DFT results

## LiAlSe2 [I-42d]
WC results
cell volume per atom: 23 Å³ per atom

## Ta4Nb2MoW5 [I4mm]
r2SCAN results
cell volume per atom: 17 Å³ per atom

## BeHgCdSe3 [Imm2]
PBEsol results
cell volume per atom: 24 Å³ per atom

## Ti2ZrMo2 [R-3m]
MACE-MPA-0 (machine-learned potential) results
cell volume per atom: 17 Å³ per atom

## wurtzite MgTe [P63mc], +3% biaxial strain in the (0001) plane
PET-MAD-S 1.6 (machine-learned potential) results
cell volume per atom: 35 Å³ per atom
observed: unstrained MgTe (P63mc): volume 33.00 Å³/atom (diffraction)

## ZrMoSe4 [Pmmn]
r²SCAN+rVV10 results
cell volume per atom: 23 Å³ per atom

## PtAg5 [P-6m2]
LDA results
cell volume per atom: 16 Å³ per atom

## PdCu [R-3m]
PBEsol results
cell volume per atom: 13 Å³ per atom
observed: PdCu (Pm-3m): volume 13.34 Å³/atom (diffraction)

## Bi2VSbO8 [I-4]
AM05+U results
cell volume per atom: 13 Å³ per atom

## CsRb3I8 [Cm]
PBEsol results
cell volume per atom: 50 Å³ per atom

## SrAuSb [P-6m2]
PET-MAD-S 1.6 (machine-learned potential) results
cell volume per atom: 28 Å³ per atom
observed: SrAuSb (P63/mmc): volume 27.40 Å³/atom (diffraction)

## MoPt2Cu [P4/mmm]
PET-OMat-S (machine-learned potential) results
cell volume per atom: 15 Å³ per atom

## NaSr2O6I [R-3]
LDA results
cell volume per atom: 13 Å³ per atom

## Ba2CdCu [R3m]
r2SCAN results
cell volume per atom: 41 Å³ per atom

## GaAlNP [R3m], (0001)-plane biaxial strain: -0.5%
r2SCAN results
cell volume per atom: 15 Å³ per atom

## γ-Mg2GeO4
PBEsol results
cell volume per atom: 10 Å³ per atom
observed: volume 10.01 Å³/atom (diffraction)

## YSeF [P63mc]
PET-MAD-S 1.6 (machine-learned potential) results
cell volume per atom: 21 Å³ per atom
observed: YSeF (Pnma): volume 21.28 Å³/atom (diffraction)

## Pb3W2N6 [I4/mmm]
HSE06 results
cell volume per atom: 16 Å³ per atom

## HgZn3S2Se2 [Pmm2]
r2SCAN results
cell volume per atom: 23 Å³ per atom

## Mg2CoSn [P63/mmc]
SevenNet-0 (machine-learned potential) results
cell volume per atom: 18 Å³ per atom

## LuAgO [P4/nmm]
WC results
cell volume per atom: 17 Å³ per atom

## Ti2MoC2Si [P3m1]
PBEsol results
cell volume per atom: 12 Å³ per atom

## K2BaPtO4 [I-4m2]
optB88-vdW results
cell volume per atom: 17 Å³ per atom

## Cd2N2Se3S3 [P1]
HSE06+D3(BJ) results
cell volume per atom: 19 Å³ per atom